DFT results

Al3As2Sb in P3m1, -1.5% strain applied along the [1-100] axis by SevenNet-l3i5 (machine-learned potential) -> V/N 25.5 Å³ per atom
indium monophosphide by r²SCAN -> V/N 25.7 Å³ per atom; vs experiment: volume = 25.41 Å³/atom (diffraction)
GeSc2Se2Te2 in I-4m2, (001) biaxial strain, ε = -2.4% by GGA-PBE -> V/N 25.4 Å³ per atom
Mg7ZnO8 in P2/m, at 3 GPa by rigid-ion Morse (force field) -> V/N 9.3 Å³ per atom
silver monoiodide in Fm-3m by PBE+D3(BJ)+SOC -> V/N 27.4 Å³ per atom; vs experiment: AgI (P6mm): volume = 34.45 Å³/atom (diffraction)
Ag2Cu3Al3 in C2/m, at 6 GPa by r²SCAN -> V/N 13.6 Å³ per atom
In5AlAs6 in P-4m2, at 6 GPa by PET-MAD-S 1.6 (machine-learned potential) -> V/N 25.2 Å³ per atom
ordered CdSe0.5S0.5 in P-4m2, +1% strain applied along the [100] axis by Stillinger-Weber (force field) -> V/N 26.4 Å³ per atom
SnBeSe2 in R-3m by GGA-PBEsol -> V/N 19.9 Å³ per atom
ordered Al0.5In0.5N in P-6m2 by PBE+D3(BJ) -> V/N 17.4 Å³ per atom
BaSrTi2O6 in I4mm, +1.2% biaxial strain in the (001) plane by MACE-MPA-0 (machine-learned potential) -> V/N 13.0 Å³ per atom
O5SnW in Amm2 by GGA-PBEsol -> V/N 14.0 Å³ per atom
CdMgO6Sn2 in R3, (10-10) biaxial strain, ε = -0.75% by GGA-PBEsol -> V/N 12.0 Å³ per atom
Ge2O8SiSn in C2/m, (001) biaxial strain, ε = -1% by GGA-PBEsol -> V/N 9.6 Å³ per atom
Ag2BaSe4Ti in I222, (001) biaxial strain, ε = +2% by PET-MAD-S 1.6 (machine-learned potential) -> V/N 27.8 Å³ per atom
Fe13Mn3 in P4/mmm, +1.5% biaxial strain in the (001) plane by GGA-PBEsol -> V/N 10.9 Å³ per atom
SnSiGe2 in R3m, -2.4% uniaxial strain along [0001] by GGA-PBEsol -> V/N 24.4 Å³ per atom
ordered LuSi0.5Ge0.5 in Pmn2_1 by SevenNet-l3i5 (machine-learned potential) -> V/N 20.9 Å³ per atom
PtSiTi in Pnma by PET-MAD-S 1.6 (machine-learned potential) -> V/N 14.8 Å³ per atom
zinc-blende Si0.5Ge0.5, (001) biaxial strain, ε = -1.5% by r²SCAN -> V/N 20.9 Å³ per atom
ScGe2TaO6 in Fm-3m, at 16 GPa by SevenNet-l3i5 (machine-learned potential) -> V/N 12.0 Å³ per atom
WReS4 in P-6m2 by rev-vdW-DF2 -> V/N 17.8 Å³ per atom
BPS4 in I222 by CHGNet 0.3.0+D3(BJ) (machine-learned potential) (remark: doubtful: it relaxed to a cell whose proportions differ from the given one's by over 8%) -> V/N 19.9 Å³ per atom; vs experiment: volume = 22.15 Å³/atom (diffraction)
AgCu4Ni in Cm by EAM (force field) (remark: doubtful: it relaxed to a cell whose proportions differ from the given one's by over 8%) -> V/N 12.9 Å³ per atom